Computed values

In3Al4P3As4 (R3m), germanium substituting for phosphorus (Ge_{P}) (site 3 of 3), 1-in-12 replacement | GGA-PBEsol | length of lattice vector a: 4.079 angstrom | lattice parameter c: 69.98 angstrom | mean distance between the dopant and its 4 nearest neighbours: 2.535 angstrom | ΔV/V (per-atom volumes): 0.389 %
PtCuSn2 (P-3m1) | PET-MAD-S 1.6 (machine-learned potential) | formation enthalpy: -0.3 eV per atom
orthorhombic germanium(II) sulfide, sheet, N = 2 layers | PBE0@PBE | ionisation energy: 5.6 eV; vs experiment: GeS (orthorhombic (GeS-type, Pnma)): ionisation energy = 5.7 eV (photoemission)
chalcopyrite AgInSe2 (I-42d), Zn substituting for Ag, 25% Zn | r²SCAN | length of lattice vector a: 6.088 angstrom | lattice parameter c: 12.10 angstrom | mean distance between the dopant and its 4 nearest neighbours: 2.492 angstrom | ΔV/V (per-atom volumes): -0.128 %
ordered PbZr0.5Ti0.5O3 (Imm2) | GGA-PBEsol | formation enthalpy: -2.5 eV per atom
Be3Ga (P-6m2), neutral gallium monovacancy (V_{Ga}), 48-atom simulation cell | GGA-PBEsol | avg. 1NN radial relaxation around the defect (+ outward, − inward): -0.107 angstrom | maximum displacement of a host atom from its unrelaxed position: 0.108 angstrom
alpha-plumbous fluoride (001) surface (Pnma), 11.5-Å-thick slab | HSE | computed electronic band gap: 5.7 eV; vs experiment: bulk PbF2 (cubic, Fm-3m): band gap = 5.0 eV
TiCoNiSi6 (100) surface (I4mm), 7.2-Å-thick slab | DFT-LDA | mean density of states in a window of roughly ±0.2 eV centred on EF: 0.425 states/eV per atom
ordered MoS1.5Te0.5 (P3m1), neutral sulfur monovacancy (V_{S}) (site 2 of 3), 24-atom simulation cell | DFT-LDA | total magnetic moment per cell: 0.001 μB | maximum local spin moment: 0.000 μB
PtGa (P213) | GGA-PBE | mean density of states in a window of roughly ±0.2 eV centred on EF: 0.235 states/eV per atom
AlCl3 (aluminium trichloride), cadmium substituting for aluminum (Cd_{Al}) in a sheet, 1-in-8 replacement | GGA-PBE | computed largest Eg near the Fermi energy: 4.840 eV | computed E_gap (HOMO-LUMO): 0.000 eV
GaBPAs (R3m), neutral gallium antisite on the arsenic site (Ga_{As}), vs. pure elements, 28 atoms/cell | PET-OMat-S (machine-learned potential) | defect formation energy: 0.8 eV
ZrV2O6H2 (P-3m1), sheet, N = 2 layers | LAK | E_vac − E_CBM: 4.9 eV
SnCuO2 (P4mm) | PBE+D3(BJ) (remark: doubtful) | mean density of states in a window of roughly ±0.4 eV centred on EF: 0.423 states/eV per atom
Cr2AsPS8, sheet | HSE | ionisation energy: 6.7 eV
Si2CN4 (100) surface (Aea2), 13.8-Å-thick slab | PET-OMAD-S (machine-learned potential) | specific surface energy: 1.3 J/m2
1T-stannic sulfide, sheet, N = 4 layers | r2SCAN+rVV10 | CBM effective mass: 0.39 m0
alpha-Si3N4 (P31c), O substituting for N (site 2 of 4), 1 in 16 | SevenNet-l3i5 (machine-learned potential) | substitution energy E_sub: -0.7 eV
ordered Ge0.25Si0.75 (100) surface (C2/m), H-terminated 18.9 Å slab | HSE | ionisation energy: 5.0 eV
Ti2IrCo2Al (010) surface (Amm2), 5.6-Å-thick slab | GGA-PBE | vacuum work function: 4.0 eV
NaYF4 (sodium yttrium tetrafluoride), (11-20) film, approx. thickness: 8 Å, orientation: {110} (parent cubic basis), substitution: Sc for outermost Y | GGA-PBEsol | computed electronic band gap: 6.5 eV
ordered GeS0.5Se0.25Te0.25 (Cm), sheet, N = 2 layers | rev-vdW-DF2 (remark: doubtful) | ionisation energy: 4.8 eV
NaAgSc2Te4 (P4/mmm), bromine substituting for tellurium (Br_{Te}) (next to 2 Ag and 4 Sc), 1-in-16 replacement | r²SCAN | mean density of states in a window of roughly ±0.4 eV centred on EF: 0.254 states/eV per atom
ZnSnSb2 (zinc tin antimonide) (I-42d), (110) surface, 8.9-Å-thick slab | HSE | ionisation energy: 4.9 eV